First-principles data

When the Sr-Pd-Au-In compound SrPdAu4In (I-4m2) is calculated with r²SCAN, the volume is 20.2 Å3/atom. When Ag3SeS (C2/m) is calculated with r²SCAN, the volume is 21.8 Å3/atom. When ordered Hf0.25Zr0.75Al2 (P3m1) is calculated with r²SCAN, the volume is 17.4 Å3/atom. When the Ta-V compound Ta14V (P42/mnm) is calculated with r²SCAN, the volume is 18.1 Å3/atom. When Mn16GeC4 (C2/m) is calculated with r²SCAN, the volume is 11.6 Å3/atom. When K3In2Sb3 (Cmcm) is calculated with r2SCAN+rVV10, the volume is 34.3 Å3/atom. When Cu5(SeO3)4Cl2 (P21/c) is calculated with r2SCAN+U, the volume is 15.0 Å3/atom. Experimentally, it has a volume of 14.88 Å³/atom (293 K, diffraction). When Cs2USbS6 (R-3m) is calculated with r2SCAN+rVV10, the volume is 28.9 Å3/atom. We ran r²SCAN on the iron cobalt aluminum silicide FeCoAlSi (Pmmm) and found that its volume is 10.7 Å3/atom. We ran r²SCAN on Zr6C2O (Pnnm) and found that its volume is 16.7 Å3/atom. When AgNi(SO4)2 (P-1) is calculated with r2SCAN+U, the volume is 12.5 Å3/atom. We ran r²SCAN on the niobium nickel silicide Nb2NiSi2 (Immm) and found that its volume is 14.1 Å3/atom. When the Eu-Zn compound EuZn11 (I41/amd) is calculated with r²SCAN, the volume is 15.6 Å3/atom. When the La-Pd-Ga compound La6Pd2Ga (Immm) is calculated with r²SCAN, the volume is 30.4 Å3/atom. We ran r2SCAN+rVV10 on La6SbP3S2 (C2/m) and found that its volume is 28.0 Å3/atom. When LaAu3(CN)6·3H2O (P63/mcm) is calculated with r2SCAN+rVV10, the volume is 13.7 Å3/atom. When it is measured, the volume is 14.42 Å³/atom (213 K, diffraction). When the V-Mn-Ir compound VMn2Ir (Fm-3m) is calculated with r²SCAN, the volume is 13.8 Å3/atom. We ran r²SCAN on the Ca-Mg compound CaMg4 (Immm) and found that its volume is 26.3 Å3/atom. When the lanthanum copper manganese oxide La2CuMnO6 (C2/m) is calculated with r2SCAN+U, the volume is 11.8 Å3/atom. We ran r²SCAN on Hf3Co2 (C2/m) and found that its volume is 17.2 Å3/atom. We ran r²SCAN on the Mg-Pd-Al compound Mg3Pd4Al2 (P-3m1) and found that its volume is 15.4 Å3/atom. When the magnesium nickel germanide Mg2NiGe (P63/mmc) is calculated with r²SCAN, the volume is 16.2 Å3/atom. When the barium strontium arsenide Ba2SrAs (R3m) is calculated with r2SCAN+rVV10, the volume is 53.1 Å3/atom. When Ni (R-3m) is calculated with r²SCAN, the volume is 10.6 Å3/atom. In the lab, Ni (Fm-3m) shows a volume of 10.94 Å³/atom (diffraction). We ran r2SCAN+rVV10 on the cesium rubidium bismuth chloride Cs2RbBiCl6 (P21/c) and found that its volume is 36.1 Å3/atom. When the Y-Ni-Ir-Ga compound Y2Ni3IrGa4 (P-4m2) is calculated with r²SCAN, the volume is 16.4 Å3/atom. We ran r2SCAN+U on Ba2LaWO6 (P21/c) and found that its volume is 16.1 Å3/atom. We ran r²SCAN on the yttrium cobalt selenide Y6CoSe5 (C2/m) and found that its volume is 24.3 Å3/atom. When the Ca-Au-Sn compound Ca2AuSn3 (Fmmm) is calculated with r²SCAN, the volume is 28.0 Å3/atom. We ran r²SCAN on the strontium calcium gallium oxide SrCa2GaO (P4/mmm) and found that its volume is 23.5 Å3/atom. We ran r²SCAN on SrTiF6·2H2O (P21/c) and found that its volume is 11.4 Å3/atom. We ran r²SCAN on the calcium zinc titanium oxide CaZn2Ti8O19 (P1) and found that its volume is 10.9 Å3/atom.